First-principles data

r²SCAN gives cubic potassium metatantalate an ε_elec from r2SCAN of 4.90. Experimentally, it has an electronic permittivity of 4.592.
r²SCAN gives CdPrRbS3 (P63mc, hexagonal) an ε_elec from r2SCAN of 4.78.
r²SCAN gives C6K5N6Re (C2/m, monoclinic) an ε_elec from r2SCAN of 3.14.
r²SCAN gives ordered Ge0.75Si0.25S2 (C2, monoclinic) an ε_elec from r2SCAN of 4.80.
r²SCAN gives B6Be4O12S (I-43m, cubic) an ε_elec from r2SCAN of 3.05.
r²SCAN gives C33Si31 (P3m1, trigonal) an ε_elec from r2SCAN of 6.65.
r²SCAN predicts that quadruple perovskite Hg3O12PbTi4 (Im-3, cubic) has an ε_elec from r2SCAN of 7.77.
r²SCAN predicts that CuAlTe2 (I-42d) has an ε_elec from r2SCAN of 8.58.
r²SCAN gives BrCaCsI3Na (Cmc21, orthorhombic) an ε_elec from r2SCAN of 3.08.
r²SCAN gives In7N8Y (P3m1, trigonal) an ε_elec from r2SCAN of 7.80.
r²SCAN predicts that Bi2CaO4 (C2/m, monoclinic) has an ε_elec from r2SCAN of 4.68.
r²SCAN predicts that PbZnF6 (R-3) has an ε_elec from r2SCAN of 2.69.
r²SCAN predicts that Al2N4SiZn (Pmn21, orthorhombic) has an ε_elec from r2SCAN of 4.50.
r²SCAN predicts that O6SnTeZn (P42nm, tetragonal) has an ε_elec from r2SCAN of 4.19.
r²SCAN gives N4Si2W (R3m, rhombohedral) an ε_elec from r2SCAN of 6.49.
r²SCAN gives HgMg2Te4Zn (I-4, tetragonal) an ε_elec from r2SCAN of 6.89.
r²SCAN gives Al2Be2O5 (Pna21, orthorhombic) an ε_elec from r2SCAN of 2.77.
r²SCAN gives Zn3AsI3 (Pmm2) an ε_elec from r2SCAN of 5.68.
r²SCAN predicts that AlSb (P63mc) has an ε_elec from r2SCAN of 10.11. In the lab, AlSb (F-43m) shows an electronic permittivity of 10.24.
r²SCAN gives Ag7HgO24Ta7Zr (R3, rhombohedral) an ε_elec from r2SCAN of 5.77.
r²SCAN gives CH2BN (Pmm2, orthorhombic) an ε_elec from r2SCAN of 3.22.
r²SCAN predicts that CaAs2O6 (P-31m) has an ε_elec from r2SCAN of 3.36.
r²SCAN predicts that AlGaSe3 (Pnma, orthorhombic) has an ε_elec from r2SCAN of 6.28.
r²SCAN predicts that HgO2Sr (R-3m, rhombohedral) has an ε_elec from r2SCAN of 3.59.